Simulation summary

When monoclinic F8Mn3Ni (P2/m) is calculated with SevenNet-l3i5 (machine-learned potential) (remark: without LO-TO splitting), the maximum zone-center phonon frequency (no LO-TO splitting) is 439 cm⁻¹.

We ran GGA-PBEsol on rhombohedral germanium monotelluride (remark: without LO-TO splitting) and found that its maximum zone-center phonon frequency (no LO-TO splitting) is 119 cm⁻¹. When GeTe (R3m) is measured, the highest zone-centre phonon is 123 cm⁻¹ (rhombohedral, A1 mode, Raman).

We ran GFN1-xTB (tight binding) on trigonal C8Si7Sn (P3m1) (remark: without LO-TO splitting) and found that its maximum zone-center phonon frequency (no LO-TO splitting) is 870 cm⁻¹.

When trigonal Al2C3N3Nb8 (P-3m1) is calculated with MACE-MPA-0 (machine-learned potential) (remark: without LO-TO splitting), the maximum zone-center phonon frequency (no LO-TO splitting) is 528 cm⁻¹.

When rock-salt AlSb (Fm-3m) is calculated with GGA-PBE (remark: without LO-TO splitting), the maximum zone-center phonon frequency (no LO-TO splitting) is 162 cm⁻¹. In experiments on AlSb (F-43m), the highest zone-centre phonon is 319 cm⁻¹ (infrared reststrahlen reflectivity).

When monoclinic Co4Fe3Ni5 (P2/m) is calculated with MACE-MPA-0 (machine-learned potential) (remark: without LO-TO splitting), the maximum zone-center phonon frequency (no LO-TO splitting) is 252 cm⁻¹.

We ran GGA-PBEsol on rhombohedral LaNaO2 (R-3m) (remark: without LO-TO splitting) and found that its maximum zone-center phonon frequency (no LO-TO splitting) is 477 cm⁻¹.

When tetragonal InN2Sc (P4/mmm) (uniaxial [001] strain of +2%) is calculated with r²SCAN (remark: without LO-TO splitting), the maximum zone-center phonon frequency (no LO-TO splitting) is 495 cm⁻¹.